{"compound": "RbGaF4", "space_group": "I-4m2", "method": "PET-MAD-S 1.6 (machine-learned potential)", "lowest zone-centre optic mode frequency (negative when imaginary) [cm-1]": -45.59}
{"compound": "FeCrSiGe", "space_group": "P2_1", "system": "+1% biaxial strain parallel to (100), zero out-of-plane strain", "method": "DFT (LDA)", "net magnetic moment μ [μB/atom]": 0.41}
{"compound": "InGa3Al2N6", "space_group": "P3m1", "system": "(11-20) in-plane biaxial strain of +1%", "method": "DFT-PBEsol", "lattice parameter along the a axis [Å]": 3.229, "cell parameter along the c axis [Å]": 15.90, "crystallographic density Dx [g/cm3]": 5.388, "average nearest-neighbor distance [Å]": 1.947, "shortest center-to-vertex distance in the In coordination polyhedron [Å]": 2.075, "first-shell In bond distance (max.) [Å]": 2.189}
{"compound": "Ni7Ru", "space_group": "Fm-3m", "method": "MACE-MPA-0 (machine-learned potential)", "ΔEf [eV/atom]": 0.08}
{"compound": "Au3Fe", "space_group": "C2/m", "method": "MACE-MPA-0 (machine-learned potential)", "polycrystalline shear modulus in the Voigt-Reuss-Hill approximation [GPa]": 30.45, "isotropic Young's modulus in the Voigt–Reuss–Hill (VRH) scheme [GPa]": 84.76, "polycrystalline Poisson's ratio ν (Hill average)": 0.392, "isotropic aggregate VP [km/s]": 3.272, "transverse sound velocity vt of the polycrystalline aggregate [km/s]": 1.379, "Debye temperature from elastic wave velocities [K]": 181.4}
{"compound": "cesium strontium chloride (CsSrCl3)", "space_group": "Cm", "method": "optB88-vdW", "remark": "doubtful", "cell volume per atom [Å^3/atom]": 36.1}
{"compound": "InGaO3", "space_group": "Cm", "system": "(100) in-plane biaxial strain of -3%", "method": "PET-OMAD-S (machine-learned potential)", "strain-induced change in total energy [meV atom⁻¹]": 12.88, "average of the two in-plane principal stresses (tension taken as positive) [GPa]": -5.651}
{"compound": "Nb2Ti3W3N8", "space_group": "P3m1", "system": "(0001) in-plane biaxial strain of +2%", "method": "DFT-PBEsol", "calculated bandgap energy [eV]": 0.00}
{"compound": "InGaAlAs3", "space_group": "P3m1", "method": "GFN1-xTB (tight binding)", "cell volume per atom [Å^3/atom]": 23.9}
{"compound": "Si3P4", "space_group": "P6_3/m", "method": "PET-OMat-S (machine-learned potential)", "total energy with respect to the I-43d structure [meV atom⁻¹]": 55.47}
{"compound": "B2 nickel monoaluminide", "method": "DFT-PBEsol", "lattice parameter along the a axis [Å]": 2.862, "crystallographic density Dx [g/cm3]": 6.069, "average nearest-neighbor distance [Å]": 2.478, "expt.": "a = 2.887 Å (B2), density = 5.86 g/cm³"}
{"compound": "Zr3Si3N8", "space_group": "R3", "system": "-4.5% biaxial strain parallel to (0001), zero out-of-plane strain", "method": "DFT-PBE", "me* [m₀]": 1.18}
{"compound": "Fe2CoAg", "space_group": "Pmmm", "method": "PET-OMat-S (machine-learned potential)", "remark": "without LO-TO splitting", "highest phonon wavenumber at q = 0 (without LO–TO splitting) [cm-1]": 253}
{"compound": "zinc-blende cadmium monosulfide", "space_group": "F-43m", "system": "at a pressure of 2 GPa", "method": "DFT (r2SCAN)", "calculated bandgap energy [eV]": 1.60, "expt.": "CdS (cubic, F-43m) at ambient pressure: band gap = 2.5 eV (298 K)"}
{"compound": "Sr3TiMoO7", "space_group": "I4mm", "method": "DFT-PBE", "cell volume per atom [Å^3/atom]": 13.5}
{"compound": "NbWO5", "space_group": "Amm2", "method": "vdW-DF-cx", "remark": "doubtful: it includes the strain energy of another functional's geometry", "ΔEf [eV/atom]": -2.34}
{"compound": "hafnium(III) nitride (HfN)", "space_group": "P6_3mc", "method": "DFT-PBE", "remark": "doubtful", "average Fermi velocity [10⁵ m/s]": 4.029}
{"compound": "ordered Zn0.25Cd0.75Se", "space_group": "P-43m", "method": "PET-OMat-S (machine-learned potential)", "isotropic aggregate VP [km/s]": 3.638, "transverse sound velocity vt of the polycrystalline aggregate [km/s]": 1.839, "Debye temperature from elastic wave velocities [K]": 201.6}
{"compound": "MgSn5O6", "space_group": "Cm", "method": "HSE06+D3(BJ)", "calculated bandgap energy [eV]": 1.83}
{"compound": "CoNi3Ge2Si2", "space_group": "Pm", "method": "PET-OMat-S (machine-learned potential)", "polycrystalline shear modulus in the Voigt-Reuss-Hill approximation [GPa]": 64.67, "isotropic Young's modulus in the Voigt–Reuss–Hill (VRH) scheme [GPa]": 170.6}
{"compound": "AlSb", "space_group": "F-43m", "system": "-1.5% biaxial strain in the (110) plane", "method": "mBJ", "remark": "doubtful", "me* [m₀]": 0.38, "expt.": "unstrained AlSb (F-43m): electron mass = 0.3 m_e (mean value)"}
{"compound": "GdLaRu4Si4", "space_group": "Cmmm", "system": "(010) in-plane biaxial strain of +0.5%", "method": "DFT-PBEsol", "cell volume per atom [Å^3/atom]": 17.0}
{"compound": "Li2H2SbCl", "space_group": "Pm", "system": "at a pressure of 5 GPa", "method": "DFT-PBE", "lattice parameter along the a axis [Å]": 4.509, "b [Å]": 4.057, "cell parameter along the c axis [Å]": 4.716, "crystallographic density Dx [g/cm3]": 3.337, "average nearest-neighbor distance [Å]": 1.962, "shortest center-to-vertex distance in the Sb coordination polyhedron [Å]": 1.731}
{"compound": "CdMnSe2", "space_group": "R3m", "method": "PBE0", "remark": "not the ground state", "calculated bandgap energy [eV]": 2.05}
{"compound": "Ge2ZnO3", "space_group": "P4mm", "method": "rev-vdW-DF2", "me* [m₀]": 0.53}
{"compound": "PbHgSeTe", "space_group": "R3m", "method": "rSCAN", "calculated Eg (direct) [eV]": 0.588}
{"compound": "CuSrH3", "space_group": "Pm-3m", "system": "on the lattice of CuBaH3", "method": "DFT-PBEsol", "density of states within about 0.2 eV of the Fermi energy [states/eV per atom]": 0.059}
{"compound": "ordered Sn0.125Si0.875", "space_group": "P-43m", "method": "DFT (LDA)", "cell volume per atom [Å^3/atom]": 21.2}
{"compound": "BiNbC2", "space_group": "P6_3mc", "method": "PET-OMAD-S+D3(BJ) (machine-learned potential)", "remark": "doubtful: it relaxed to a cell whose proportions differ from the given one's by over 8%", "cell volume per atom [Å^3/atom]": 17.3}
{"compound": "SiO2", "space_group": "I41/amd", "method": "BKS (force field)", "cell volume per atom [Å^3/atom]": 8.2, "expt.": "SiO2 (P3221): volume = 12.54 Å³/atom (diffraction)"}
{"compound": "CsCl-type rubidium iodide", "space_group": "Pm-3m", "method": "DFT-PBE", "average electronic part of the relative permittivity": 3.146, "expt.": "RbI (Fm-3m): electronic permittivity = 2.6 (square of refractive index)"}
{"compound": "H3AlO3", "space_group": "P212121", "method": "DFT-PBE", "lattice parameter along the a axis [Å]": 5.116, "b [Å]": 5.156, "cell parameter along the c axis [Å]": 7.291, "crystallographic density Dx [g/cm3]": 2.693, "average nearest-neighbor distance [Å]": 1.127, "shortest center-to-vertex distance in the H coordination polyhedron [Å]": 0.986, "expt.": "a = 5.063 Å (neutron diffraction, on the paper's own axes); H3AlO3 (phase not stated): density = 2.42 g/cm³ (298 K, monoclinic)"}